Compound & Space group & Theory & Remark & Result & experimental value \\
\hline
spinel manganous ferrite & - & revPBE+D3 & D3 may have made this false & elastic constant C33 194 GPa; elastic constant C44 64.6 GPa; elastic constant C66 64.6 GPa & - \\
chalcopyrite CdSnAs2 & I-42d & HSE06+D3 & - & enthalpy of formation -0.1 eV/atom & formation enthalpy = -60.7 kJ/mol \\
Ti3GeC2 MAX phase & - & r²SCAN+rVV10 & without LO-TO splitting & top zone-centre optical mode 681 1/cm & highest zone-centre phonon = 664 cm⁻¹ (highest Raman-active mode, A1g, Raman spectroscopy) \\
Nb3Ir & Pm-3n & BEEF-vdW & - & speed of sound for longitudinal waves 5.61 km s⁻¹; shear sound velocity 3.02 km s⁻¹; characteristic Debye temperature Θ 384 K & Debye temperature = 377 K (calorimetric, specific heat) \\
inverse Heusler Fe2CoSi & F-43m & vdW-DF3-opt2 & - & enthalpy of formation -0.4 eV/atom & - \\
YGG garnet & - & r²SCANh & - & enthalpy of formation -2.8 eV/atom & - \\
CsTi3Bi5 & P6/mmm & vdW-DF2 & - & elastic constant C33 19.6 GPa; elastic constant C44 8.3 GPa; elastic constant C66 16.7 GPa & - \\
chalcopyrite copper aluminium disulphide & - & r²SCAN & - & enthalpy of formation -1.0 eV/atom & - \\